orthorhombic Cs3Ca2MgBi3 in Cmme was studied in r²SCAN+rVV10, where its V/N equals 42.1 Å^3/atom.

rhombohedral Cs12Cr5O16F7 in R3 was studied in r²SCAN+U, where its V/N equals 23.6 Å^3/atom.

Within r²SCAN+U, rhombohedral Ra2FePdO6 in R3m is found to have a V/N of 14.2 Å^3/atom.

cubic FrCs3Cl4 in Im-3m was studied in r²SCAN+rVV10, where its V/N equals 34.7 Å^3/atom.

CrV2O4(O2) in Pc was studied in r²SCAN+U, where its V/N equals 9.3 Å^3/atom.

monoclinic Lu3TaO4N2 in P21/c was studied in HSE06 hybrid DFT, where its V/N equals 12.6 Å^3/atom.

LiFeCrOsO6 in R3 was studied in r2SCAN meta-GGA, where its V/N equals 10.2 Å^3/atom.

Within r²SCAN+rVV10, orthorhombic SrMgSnTe4 in I222 is found to have a V/N of 35.1 Å^3/atom.

monoclinic Ca2FeSbO6 in P21/c was studied in r2SCAN meta-GGA, where its V/N equals 11.7 Å^3/atom.

Within r2SCAN meta-GGA, trigonal LiHfSe2 in P-3m1 is found to have a V/N of 19.8 Å^3/atom.

tetragonal VF5 in I4/m was studied in r²SCAN+U+rVV10, where its V/N equals 12.2 Å^3/atom. Measurements on VF5 (Pnma) find a volume of 14.16 Å³/atom (diffraction).

triclinic Lu3Hf4Nb3O20 in P-1 was studied in r²SCANh, where its V/N equals 11.7 Å^3/atom.

monoclinic KMo2F7 in C2 was studied in r²SCAN+U, where its V/N equals 15.9 Å^3/atom.

hexagonal LaHg3 in P63/mmc was studied in r2SCAN meta-GGA, where its V/N equals 26.0 Å^3/atom.

trigonal Li2SrTiO4 in P3121 was studied in HSE06 hybrid DFT, where its V/N equals 12.3 Å^3/atom.

Within r2SCAN meta-GGA, tetragonal MnFeAs in P4/nmm is found to have a V/N of 14.7 Å^3/atom. Experimentally, it has a volume of 14.00 Å³/atom (diffraction).

Within r2SCAN meta-GGA, hexagonal KPt3CuAg in P6/mmm is found to have a V/N of 18.4 Å^3/atom.

sulvanite-type Cu3NbS4 was studied in HSEsol, where its V/N equals 20.5 Å^3/atom. Measurements on it find a volume of 20.80 Å³/atom (294 K, diffraction).

tetragonal La2MoO6 in I-42m was studied in r²SCAN+D4, where its V/N equals 16.4 Å^3/atom. When La2MoO6 (I-42m) is measured, the volume is 14.85 Å³/atom (diffraction).

orthorhombic GdRh2Si in Cmcm was studied in r2SCAN meta-GGA, where its V/N equals 17.8 Å^3/atom.

orthorhombic AlHTe in Immm was studied in r2SCAN meta-GGA, where its V/N equals 31.6 Å^3/atom.

cubic NaAg2CuF6 in Fm-3m was studied in r2SCAN meta-GGA, where its V/N equals 12.8 Å^3/atom.

Within r²SCAN+rVV10, rhombohedral Zr4P3 in R-3m is found to have a V/N of 19.5 Å^3/atom.

cubic KBeAlF6 in F-43m was studied in DFT (PBE), where its V/N equals 11.2 Å^3/atom.

Within r2SCAN meta-GGA, Na4Cu3MnO10(O2) in Cm is found to have a V/N of 14.8 Å^3/atom.

Within DFT (PBE), cubic LuIrC in P213 is found to have a V/N of 14.8 Å^3/atom.

orthorhombic Zr3C2N in Immm was studied in r2SCAN meta-GGA, where its V/N equals 12.7 Å^3/atom.

orthorhombic CeMg2Cd3Zn in Fmm2 was studied in DFT (PBE), where its V/N equals 22.6 Å^3/atom.

tetragonal ScNbPd2Sn2 in I-42d was studied in r2SCAN meta-GGA, where its V/N equals 20.6 Å^3/atom.

Within DFT (PBE), tetragonal Ca5As3 in I4/mcm is found to have a V/N of 26.9 Å^3/atom.

monoclinic CoPtTe4 in C2/m was studied in r²SCAN+rVV10, where its V/N equals 23.8 Å^3/atom.

K2MnO3 in Cmcm was studied in r²SCAN+rVV10, where its V/N equals 16.2 Å^3/atom.